DFT results

r2SCAN meta-GGA predicts that orthorhombic MgN4NbSc2 in Cmmm has a crystal density of 5.02 g/cm3, an energy above the convex hull of competing phases of 38 meV per atom, a cohesive energy of 6.13 eV per atom and a DOS(E_F) of 0.22 per eV per atom.
r2SCAN meta-GGA gives a neutral Ta vacancy in α-Ta5Si3 in I4/mcm (Ta-rich) an energy of formation of 2.51 eV.
r2SCAN meta-GGA gives monoclinic C32EuN32Ni8Zn7 in C2 a crystal density of 2.33 g/cm3, an energy above the convex hull of competing phases of 247 meV per atom and a cohesive energy of 5.45 eV per atom.
r2SCAN meta-GGA predicts that orthorhombic HfPd in Pnma has an E_form of -0.67 eV per atom. Experiment gives HfPd (Cmcm) a formation enthalpy of -134.8 kJ/mol (high-temperature mixing calorimetry at 1400 K).
r2SCAN meta-GGA gives the (11-22) surface of Y3Th2Sn3 in P63/mcm a vacuum work function of 3.39 eV.
r2SCAN meta-GGA gives ZrRh3Au2 in R3m a magnetic moment of 0.00 μB per atom.
r2SCAN meta-GGA gives monoclinic H2O6STi in P2_1/c an E_form of -1.83 eV per atom.
r2SCAN meta-GGA predicts that hexagonal Ag2Au3C3Ti4 in P6_3/mmc has a mean atomic volume of 14.0 Å³/atom.
r2SCAN+D4 gives tetragonal ordered Ta3Se0.5S0.5 in P4mm a crystal density of 13.66 g/cm3, an energy above the convex hull of competing phases of 20 meV per atom and a DOS(E_F) of 0.61 per eV per atom.
r2SCAN+rVV10 predicts that the (310) surface of monoclinic CuPt2 in C2/m has an E_surf of 2.08 J m-2.
r2SCAN meta-GGA gives hexagonal GaMn2Ni3 in P6_3/mmc a crystal density of 7.87 g/cm3, an energy above the convex hull of competing phases of 65 meV per atom, a cohesive energy of 4.17 eV per atom and a DOS(E_F) of 0.61 per eV per atom.
r2SCAN meta-GGA gives rhombohedral Hf3Mg4N7 in R3 a shear modulus G of 131 GPa and a Young's modulus of 320 GPa.
RPBE predicts that the (001) surface of orthorhombic Cu2InNi in Cmcm has a CO adsorption energy (RPBE) of -1.19 eV.
r2SCAN meta-GGA predicts that rhombohedral CrF6Y in R-3 has a mean atomic volume of 15.1 Å³/atom.
r2SCAN meta-GGA gives orthorhombic Ge2NbZr2 in Cmmm a mean atomic volume of 18.7 Å³/atom.
r2SCAN+rVV10 gives rhombohedral InRbSe4Y2 in R-3m a hydrogenic acceptor ionization energy E_A of 76.6 meV, an effective acceptor Bohr radius a_A of 5.9 Å and an effective static dielectric constant seen by a point charge of 16.0.